DFT results

Sn2Ge3S5 [C2/m] was studied in HSE06 (remark: doubtful: the step to a band edge, which was taken from another method's bands, may not hold here), where its computed band gap Eg equals 0.00 eV.

Within GW (G0W0 from PBE), HfSiO4 [Cmmm] (-3% biaxial strain in the (001) plane) is found to have a computed band gap Eg of 4.01 eV. Experimentally, unstrained HfSiO4 (amorphous) has a band gap of 6.0 eV.

Within LDA, Pb2ZrHfO6 [Pmm2] (+2% biaxial strain in the (001) plane) is found to have a computed band gap Eg of 2.12 eV.

WN [P63/mmc] was studied in revPBE, where its computed band gap Eg equals 0.00 eV.

Within GW (G0W0 from PBE), rhombohedral Bi2Se3 [R-3m] is found to have a computed band gap Eg of 0.41 eV. In experiments on it, the band gap is 0.3 eV (298 K).

Ba3HfTi2O9 [P4/mmm] (+6.75% shear strain between [100] and [001]) was studied in HSE06, where its computed band gap Eg equals 3.01 eV.

InAlAs2 [P3m1] was studied in HSE06@PBE, where its computed band gap Eg equals 1.19 eV.

ilmenite-type MgSnO3 [R-3] (-1.5% biaxial strain in the (0001) plane, other dimensions held) was studied in revPBE, where its computed band gap Eg equals 3.11 eV. Experimentally, MgSnO3 (phase not stated) has an optical gap of 3.38 eV (film, direct allowed, spray-deposited from 1:1 Mg:Sn solution, annealed at 500 C, Tauc plot).

1T-HfS2 [P-3m1] (+0.75% shear strain between [1-100] and [0001]) was studied in PBE+D3(BJ), where its computed band gap Eg equals 0.86 eV. Experimentally, unstrained HfS2 (P-3m1) has a band gap of 1.7 eV.

Within B3LYP, GeSi3O8 [C2] (-3% uniaxial strain along [001]) is found to have a computed band gap Eg of 6.94 eV.

Within rSCAN, TiNiP2S6 [C2] is found to have a computed band gap Eg of 0.47 eV.

Within LAK, CsRbPb2Br6 [P4/mmm] is found to have a computed band gap Eg of 2.40 eV.

Within SCAN, CrTeO6 [P4mm] (at 5 GPa) is found to have a computed band gap Eg of 0.19 eV.

AsF5 [I4/m] (+1.6% biaxial strain in the (001) plane, other dimensions held) was studied in PBE0@PBE, where its computed band gap Eg equals 6.87 eV.

Sn2Si3 [Imm2] (on the lattice of Ge2Si3) was studied in GGA-PBE, where its computed band gap Eg equals 0.00 eV.

NbMoN2 [P-3m1] (P-3m1 order with 25% unlike pairs) was studied in GGA-PBE, where its computed band gap Eg equals 0.00 eV.